tetragonal Pr$_{2}$Ti$_{2}$O$_{5}$S$_{2}$ [I4/mmm]
functional: DFT (r2SCAN)
volume: 15.9 Å³ per atom

monoclinic Cu$_{2}$ScO$_{4}$ [C2/c]
functional: DFT (r2SCAN)
volume: 9.9 Å³ per atom

melilite-type Sr$_{2}$MnSi$_{2}$O$_{7}$
functional: r2SCAN+U
volume: 14.2 Å³ per atom
experimental value: volume 14.21 Å³/atom (293 K, diffraction)

Ba2IrO4 [I4/mmm]
functional: DFT (r2SCAN)
volume: 15.4 Å³ per atom

PrBi2O4Cl [P4/mmm]
functional: DFT (r2SCAN)
volume: 17.7 Å³ per atom
experimental value: volume 17.28 Å³/atom (diffraction)

monoclinic Ag$_{2}$Pt$_{3}$O$_{8}$ [C2/m]
functional: DFT (r2SCAN)
volume: 13.0 Å³ per atom

Sb4Se3 [R-3m]
functional: r2SCAN+rVV10
volume: 28.4 Å³ per atom

cubic Bi$_{2}$Pt$_{2}$O$_{7}$ [Fd$\bar{3}$m]
functional: DFT (r2SCAN)
volume: 12.9 Å³ per atom
experimental value: volume 12.68 Å³/atom (diffraction)